formula; space group; case; theory; remark; result; observed
Co1 Cu1 Pb1 Re1; F-43m; lattice parameters set to MnCoCuPb values; DFT (PBE); -; "average nearest-neighbor distance ⟨d_NN⟩ 2.697 Å; mean distance between the rhenium site and the 8 closest atoms 2.697 Å"; -
Ga1 N8 Sc1 Y6; R-3m; -; PET-OMAD-S (machine-learned potential); -; cell volume per atom 13.3 Å³ per atom; -
Ga1 P1; -; (110)-plane biaxial strain: +1%; DFT (PBEsol); -; "orientationally averaged effective hole mass (harmonic average) 0.205 m₀; strain energy 2.121 meV atom⁻¹; mean in-plane stress σ_∥ (positive = tensile) 1.818 GPa"; unstrained Ga1 P1 (zincblende, F-43m): hole mass 0.5 m_e (300 K)
Ba1 O3 Ti1; Amm2; (001)-plane biaxial strain: -2.4%; PET-MAD-S 1.6 (machine-learned potential); -; "strain energy 16.42 meV atom⁻¹; mean in-plane stress σ_∥ (positive = tensile) -8.836 GPa"; -
Hf1 O8 Si3; Fmm2; 1.5 GPa; DFT (PBEsol); -; "longest Si bond length in the first coordination shell 1.619 Å; (V − V_0)/V_0 -1.388 %"; -
Hf2 N3 Nb1; P-3m1; -; DFT (PBEsol); -; "a-axis length 3.158 Å; unit-cell edge length c 7.698 Å; density 12.29 g/cm^3; average nearest-neighbor distance ⟨d_NN⟩ 2.216 Å"; -
defect chalcopyrite CdAl2Te4; I-4; -; DFT-LDA; -; cell volume per atom 30.8 Å³ per atom; -
S3 Se1 W1 Zr1; P3m1; 4 GPa; GFN1-xTB (tight binding); -; density of states within about 0.2 eV of the Fermi energy 0.453 states/eV per atom; -
Al1 As1; -; -; DFT (PBE); -; cell volume per atom 23.6 Å³ per atom; volume 22.67 Å³/atom (diffraction)
Cd1 Se2 Zn1; P-4m2; -; r2SCAN meta-GGA; -; average electron effective mass 0.11 m₀; -
Ni2PBr; P3m1; -; DFT (PBEsol); -; "density 5.540 g/cm^3; average nearest-neighbor distance ⟨d_NN⟩ 2.189 Å; a-axis length 3.420 Å; unit-cell edge length c 6.755 Å; mean distance between the bromine site and the 4 closest atoms 2.380 Å"; -
Co1 Nb1 Rh1 Ru1; Pmmm; (001)-plane biaxial strain: +3%; DFT (PBEsol); -; cell volume per atom 13.8 Å³ per atom; -
Mg3 Se4 Zn1; P-6m2; -; MACE-MPA-0 (machine-learned potential); -; ΔE_f -1.04 eV per atom; -
In1 O6 Sc3; R3; (0001)-plane biaxial strain: -2%; DFT (PBE); -; relative change in the (0001) interplanar spacing 1.894 %; -
Al1 Bi2 In1; R-3m; -; PET-OMAD-S (machine-learned potential); -; cell volume per atom 27.7 Å³ per atom; -
Cr1 O3 V1; R32; (0001)-plane biaxial strain: -2%; PBE+U; doubtful: the cells may be in different spin or electronic states, so their differences needn't come from the stated change; maximum site-projected spin moment 2.736 Bohr magnetons; -
D023 ZrAl3; I4/mmm; 8 GPa; r2SCAN meta-GGA; -; "density of states within about 0.2 eV of the Fermi energy 0.242 states/eV per atom; temperature of fusion (T_fus) 2272 K"; ZrAl3 (I4/mmm) at ambient pressure: melting point 1853 K
Mg3 O4 V1; Pm-3m; -; revPBE; -; maximum site-projected spin moment 2.495 Bohr magnetons; -
ZnGeSi2N4; I-4; -3% uniaxial strain along [001]; vdW-DF-cx; doubtful; density of states within about 0.2 eV of the Fermi energy 0.065 states/eV per atom; -
Al2 Ga1 Ge1 Sr2; Pmm2; -; PW91; doubtful: it includes the strain energy of another functional's geometry; ΔE_f -0.53 eV per atom; -
spinel CdGa2O4; Fd-3m; -; r2SCAN meta-GGA; -; "min. optical phonon freq. at Γ (imag. as negative) 133.9 1/cm; average high-frequency dielectric constant 4.107; n_∞ (orientational average) 2.027; birefringence Δn (n_e − n_o) 0.000"; -
Na2 Nb1 O6 Ta1; R-3; -; r2SCAN+rVV10; doubtful; orientationally averaged effective hole mass (harmonic average) 3.256 m₀; -
Al1 O3 Sc1; R3c; 2 GPa; DFT-LDA; -; cell volume per atom 9.3 Å³ per atom; Al1 O3 Sc1 (Pnma) at ambient pressure: volume 9.30 Å³/atom (diffraction)
Ca1 La2 S4; I-42d; (001)-plane biaxial strain: -1%; HSE06@PBE; -; computed band gap 3.04 eV; unstrained Ca1 La2 S4 (Th3P4 type, I-43d): band gap 2.7 eV (powder)